First-principles data

crystal  symmetry  system  functional  remark  result  experiment
TaLi2SbO6  R-3, no. 148  -  DFT-PBEsol  -  ρ 6.505 g cm⁻³; mean NN distance 1.968 angstrom; unit cell dimension a 5.172 angstrom; lattice constant c 13.64 angstrom; average nearest-neighbor distance at the 6-coordinate Sb site 1.987 angstrom  -
rock-salt LaP  Fm-3m  -  DFT-PBEsol  doubtful  density of states within about 0.2 eV of the Fermi energy 0.116 states/eV per atom  -
shandite In2Co3S2  -  under +2.25% shear between [0001] and [11-20]  rSCAN  -  density of states within about 0.2 eV of the Fermi energy 0.644 states/eV per atom  -
BaLiCl3  Pm-3m, no. 221  -  DFT-PBEsol  -  volume per atom 22 A^3/atom  -
Mo2W2Se7Te  P3m1, no. 156  under biaxial strain of -4.5% in the (0001) plane, other dimensions fixed  PBE+D3(BJ)  -  hole effective mass (harmonic mean over directions) 0.698 m_e; total energy per atom referenced to zero strain 64.88 meV/atom; average in-plane normal stress (+ tensile, − compressive) -12.44 GPa  -
hexagonal chromium disilicide  -  -2.25% (0001) biaxial strain  DFT-PBEsol  -  volume per atom 11 A^3/atom  unstrained CrSi2 (P6422): volume 12.02 Å³/atom (diffraction)
GaAl2InO6  R3, no. 146  +2% (0001) biaxial strain  hybrid DFT (HSE06)  -  computed direct gap E_g,dir 4.296 eV  -
delafossite AgTaN2  R-3m  -  DFT (r2SCAN)  -  average electron effective mass 0.37 m_e  -
Zr3TiC4  Pm-3m  -  optB88-vdW  -  density of states within about 0.2 eV of the Fermi energy 0.139 states/eV per atom  -
FeTe  Fm-3m  -  rev-vdW-DF2  not the ground state  density of states within about 0.2 eV of the Fermi energy 2.330 states/eV per atom; avg. Fermi velocity v_F 2.097 10⁵ m/s; spin polarization near E_F -77.14 %; maximum local spin moment 2.487 Bohr magnetons; energy difference ΔE with respect to the P63/mmc phase 316.8 meV/atom  FeTe (P4/nmm): ordered moment 2.3 μB (for Fe, approximate)
GeSi3O8  P3, no. 143  -  DFT-PBE  -  computed direct gap E_g,dir 4.796 eV  -
NiAs-type MoN  P63/mmc  +1.5% biaxial strain in the (10-10) plane  DFT-PBE  -  density of states within about 0.2 eV of the Fermi energy 0.506 states/eV per atom; avg. Fermi velocity v_F 6.566 10⁵ m/s; total energy per atom referenced to zero strain 9.806 meV/atom; average in-plane normal stress (+ tensile, − compressive) 10.43 GPa  -